Simulation summary

We ran r2SCAN+U ΔSCF, scaled to measurement on SrAlSiN$_{3}$ in Cc, No. 9 and found that its Ce³⁺ 4f→5d_1 excitation energy is 2.86 eV and its Ce³⁺ 5d–4f emission energy is 2.51 eV. When Ba$_{2}$Ca(BO$_{3}$)$_{2}$ in C2/m, No. 12 is calculated with PBEsol ΔSCF, scaled to measurement, the Ce³⁺ 4f→5d_1 excitation energy is 3.13 eV and the Ce³⁺ 5d–4f emission energy is 2.69 eV.